Computed values

Q: What does GFN1-xTB (tight binding) give for GaAlP2 (P3m1) (-3% [11-20] uniaxial strain)?
A: The mean atomic volume is 21.6 Å3/atom.

Q: What does PET-OMAD-S (machine-learned potential) give for MgW (Cmmm) (+1.5% biaxial strain in the (001) plane)?
A: The mean atomic volume is 17.0 Å3/atom.
Experiment gives unstrained MgW (P2/c) a volume of 32.58 Å³/atom (diffraction).

Q: What does DFT-r2SCAN give for Cd3ZnSe4 (Pm)?
A: The mean atomic volume is 27.3 Å3/atom.

Q: What does DFT (LDA) give for HfNbC2 (P4/mmm)?
A: The mean atomic volume is 11.3 Å3/atom.

Q: What does DFT-r2SCAN give for La2Al3In (Pmm2)?
A: The mean atomic volume is 25.4 Å3/atom.

Q: What does DFT-PBE give for Ba3TaTi2O9 (P4/mmm)?
A: The mean atomic volume is 13.6 Å3/atom.

Task: estimate the GFN1-xTB (tight binding) result for SnC2Si9 (P3) ((0001) plane strained biaxially by -2%).
Answer: mean atomic volume 17.7 Å3/atom

Task: estimate the DFT-PBEsol result for α-quartz SiO2 (P3221) (+2% biaxial strain in the (0001) plane).
Answer: mean atomic volume 13.4 Å3/atom
In experiments on unstrained SiO2 (P3221), the volume is 12.57 Å³/atom (diffraction).

Q: What does MACE-MPA-0 (machine-learned potential) give for Sr2RuSnO6 (P4/mmm)?
A: The mean atomic volume is 13.3 Å3/atom.

Q: What does DFT-r2SCAN give for Ta2PAsO10 (Pm) (at a pressure of 10 GPa)?
A: The mean atomic volume is 11.5 Å3/atom.

Q: What does MACE-MPA-0 (machine-learned potential) give for LuPtSn2 (P4/mmm)?
A: The mean atomic volume is 21.5 Å3/atom.

Task: estimate the DFT-r2SCAN result for omega-Ti.
Answer: mean atomic volume 17.0 Å3/atom
Measurements on Ti (P63/mmc) find a volume of 17.66 Å³/atom (diffraction).